crystal, theory, volume [Å³ per atom], observed
rock-salt CdTe, DFT (LDA), 26.6, CdTe (F-43m): volume = 34.01 Å³/atom (diffraction)